{"formula": "Ag2HgSiTe4", "sg": "I-42m", "xc": "vdW-DF-cx", "formation energy [eV/atom]": 0.0}
{"formula": "CaI6MgV", "sg": "P312", "case": "+2% (0001) biaxial strain", "xc": "MACE-MPA-0+D3(BJ) (machine-learned potential)", "remark": "without LO-TO splitting", "highest zone-center phonon [cm-1]": 226}
{"formula": "Cu2GeS2Te", "sg": "Imm2", "case": "uniaxial strain ε = +2% along [010]", "xc": "r2SCAN meta-GGA", "longest distance from Te to its first shell of neighbours [Å]": 2.625, "mean transverse strain [%]": -0.524}
{"formula": "Li2NbO6Ta", "sg": "Imm2", "xc": "MACE-MPA-0 (machine-learned potential)", "volume [Å³/atom]": 13}
{"formula": "AgNiRu2", "sg": "P4mm", "xc": "DFT-LDA", "remark": "doubtful: it includes the strain energy of another functional's geometry", "formation energy [eV/atom]": 0.3}
{"formula": "ordered Sr0.5Ca0.5Sb2", "sg": "P-1", "case": "-0.5% (001) biaxial strain", "xc": "PET-OMat-S (machine-learned potential)", "energy relative to the unstrained cell [meV/atom]": 0.347, "mean in-plane stress, positive in tension [GPa]": -0.363}
{"formula": "Al4Ru2ScTi5", "sg": "I4mm", "xc": "SevenNet-0 (machine-learned potential)", "volume [Å³/atom]": 16}
{"formula": "INaO6Ra2", "sg": "Fm-3m", "xc": "PET-MAD-S 1.6 (machine-learned potential)", "remark": "without LO-TO splitting", "highest zone-center phonon [cm-1]": 652}
{"formula": "Cs2I2K2O", "sg": "I4/mmm", "xc": "MACE-MPA-0 (machine-learned potential)", "bulk modulus [GPa]": 11}
{"formula": "AgPd4Pt4Zn", "sg": "C2/m", "xc": "GAM", "computed band gap [eV]": 0.0}
{"formula": "IrNiW2", "sg": "Pmm2", "case": "uniaxial strain ε = -3% along [100]", "xc": "HSE12s", "density of states within about 0.2 eV of the Fermi level [states/eV per atom]": 0.482, "mean Fermi velocity [10⁵ m/s]": 5.465, "energy relative to the unstrained cell [meV/atom]": 22.42, "uniaxial stress, positive in tension [GPa]": -18.57}
{"formula": "β-HgS", "sg": "F-43m", "xc": "r2SCAN meta-GGA", "volume [Å³/atom]": 26, "experiment": "volume = 25.05 Å³/atom (diffraction)"}
{"formula": "Sr2PtSe", "sg": "R-3m", "xc": "PET-OMat-S+D3(BJ) (machine-learned potential)", "lowest optical phonon at the zone centre (negative if imaginary) [cm⁻¹]": 80.69, "mean lattice thermal conductivity at 300 K [W/(m K)]": 2.826, "lattice thermal conductivity across the c axis at 300 K [W/(m K)]": 2.686, "lattice thermal conductivity along the c axis at 300 K [W/(m K)]": 3.106, "mean lattice thermal conductivity at 300 K with a single isotope of each element [W/(m K)]": 2.843}
{"formula": "Co3V2", "sg": "I4/mmm", "xc": "r2SCAN meta-GGA", "density of states within about 0.2 eV of the Fermi level [states/eV per atom]": 0.832, "spin polarisation near the Fermi level [%]": -6.37, "largest spin moment on one atom [μB]": 1.630}
{"formula": "AlInMgS4", "sg": "I-4", "xc": "PET-OMAD-S (machine-learned potential)", "elastic constant C44 [GPa]": 28.17, "highest zone-centre vibration of the computed cell [cm⁻¹]": 441.8, "Poisson's ratio (Hill average)": 0.290, "longitudinal speed of sound in a polycrystal [km/s]": 4.298, "transverse speed of sound in a polycrystal [km/s]": 2.339, "elastic Debye temperature [K]": 271.5}
{"formula": "Ba2O6PbSn", "sg": "C2/m", "xc": "r2SCAN meta-GGA", "remark": "doubtful", "hole mass (harmonic mean over directions) [m_e]": 1.732}
{"formula": "Al3Ge2La3Rh", "sg": "P-62m", "xc": "GGA-PBEsol", "elastic constant C33 [GPa]": 163.0, "elastic constant C44 [GPa]": 76.11, "Poisson's ratio (Hill average)": 0.251, "longitudinal speed of sound in a polycrystal [km/s]": 4.857, "transverse speed of sound in a polycrystal [km/s]": 2.802, "elastic Debye temperature [K]": 331.8}
{"formula": "Cu4Ga2Y", "sg": "I4/mmm", "xc": "HSE06 hybrid DFT", "computed band gap [eV]": 0.0}
{"formula": "GaMoRh6", "sg": "P4/mmm", "xc": "r2SCAN meta-GGA", "volume [Å³/atom]": 14}
{"formula": "Ga4NP3", "sg": "P3m1", "xc": "r2SCAN+rVV10", "volume [Å³/atom]": 18}
{"formula": "NaSnCl3", "sg": "Cmc21", "xc": "M08-HX", "computed smallest direct gap [eV]": 5.573}
{"formula": "HfLuO6Sb", "sg": "P312", "xc": "GGA-PBEsol", "computed smallest direct gap [eV]": 3.102}
{"formula": "Mg3Zn3S2Te3Se", "sg": "Cm", "case": "+1% uniaxial strain along [010]", "xc": "N12-SX", "computed band gap [eV]": 2.6}
{"formula": "ordered Al0.5Ga0.5N", "sg": "Pmc21", "xc": "PET-OMat-S (machine-learned potential)", "volume [Å³/atom]": 11}
{"formula": "AgCNO", "sg": "Cmcm", "case": "-2% (100) biaxial strain", "xc": "DFT-LDA", "remark": "doubtful: it relaxed to a cell whose proportions differ from the given one's by over 8%; without LO-TO splitting", "highest zone-center phonon [cm-1]": 2178}
{"formula": "HfN2NbTi2", "sg": "Pm", "xc": "PET-MAD-S 1.6 (machine-learned potential)", "bulk modulus [GPa]": 186}
{"formula": "CZr5", "sg": "R-3m", "xc": "r2SCAN meta-GGA", "elastic constant C33 [GPa]": 179.9, "elastic constant C44 [GPa]": 23.87, "Poisson's ratio (Hill average)": 0.318, "longitudinal speed of sound in a polycrystal [km/s]": 5.012, "transverse speed of sound in a polycrystal [km/s]": 2.590, "elastic Debye temperature [K]": 315.3}
{"formula": "F6MoSr", "sg": "C2/m", "case": "-0.75% (100) biaxial strain", "xc": "HSE06 hybrid DFT", "largest spin moment on one atom [μB]": 1.264}
{"formula": "Nb2Ta4W3", "sg": "P-3m1", "case": "fixed Nb2W3Mo4 cell", "xc": "r2SCAN meta-GGA", "density of states within about 0.2 eV of the Fermi level [states/eV per atom]": 0.853}
{"formula": "Pd6SbY", "sg": "P4/mmm", "xc": "WC", "computed band gap [eV]": 0.0}
{"formula": "ordered NbGa0.5Al1.5", "sg": "R-3m", "case": "pressure: 6 GPa", "xc": "GGA-PBEsol", "volume [Å³/atom]": 15}
{"formula": "OTa6", "sg": "C2/m", "case": "-2.4% (001) biaxial strain", "xc": "r2SCAN meta-GGA", "volume [Å³/atom]": 16}